First-principles data

We ran PET-OMat-S+D3(BJ) (machine-learned potential) on CdZn3SeTe3 (Amm2) and found that its formation enthalpy is -0.43 eV atom⁻¹.
When Ga₃AlNAs₃ (Pmm2, No. 25) is calculated with PET-MAD-S 1.6 (machine-learned potential), the formation enthalpy is -0.32 eV atom⁻¹.
When Ta₂NbRu₂Cu (P4mm, No. 99) is calculated with DFT-r2SCAN, the formation enthalpy is -0.17 eV atom⁻¹.
When ZrMoSi (Fmmm, No. 69) is calculated with DFT-r2SCAN, the formation enthalpy is -0.53 eV atom⁻¹.
We ran optB86b-vdW on SnGeBi2Te5 (R3m) and found that its formation enthalpy is -0.20 eV atom⁻¹.
When KTlS3 (Cmc21) is calculated with DFT (LDA), the formation enthalpy is -0.61 eV atom⁻¹.
We ran PET-OMAD-S (machine-learned potential) on Hg₃Zn₅S₅Se₃ (P3m1, No. 156) and found that its formation enthalpy is -0.52 eV atom⁻¹.
When BaRuAsO₆ (P312, No. 149) is calculated with DFT-HSE06 (remark: not the ground state), the formation enthalpy is -1.65 eV atom⁻¹.
When Al2Pt (I4/mcm) is calculated with DFT-HSE06, the formation enthalpy is -0.81 eV atom⁻¹. Experiment gives Al2Pt (Fm-3m) a formation enthalpy of -252 kJ/mol (quoted from the de Boer and Pretorius compilations).
We ran SG4 on Mo2AsP (Pmn21) and found that its formation enthalpy is -0.51 eV atom⁻¹.
We ran DFT-r2SCAN on AgCuGa2SeSTe2 (P1) and found that its formation enthalpy is -0.44 eV atom⁻¹.
We ran optB88-vdW on ZrW₂N₃ (R32, No. 155) (remark: doubtful: it includes the strain energy of another functional's geometry) and found that its formation enthalpy is -0.87 eV atom⁻¹.
We ran r2SCAN+rVV10 on LaSn2 (I41/amd) and found that its formation enthalpy is -0.65 eV atom⁻¹.
We ran PET-MAD-S 1.6+D3(BJ) (machine-learned potential) on CdMgZnSSe₂ (Cc, No. 9) and found that its formation enthalpy is -1.07 eV atom⁻¹.
When Ge₃Se₂Te (C2/c, No. 15) is calculated with DFT-r2SCAN, the formation enthalpy is -0.07 eV atom⁻¹.
When Sb₂S₂Se (R3̄m, No. 166) is calculated with vdW-DF-cx, the formation enthalpy is -0.34 eV atom⁻¹.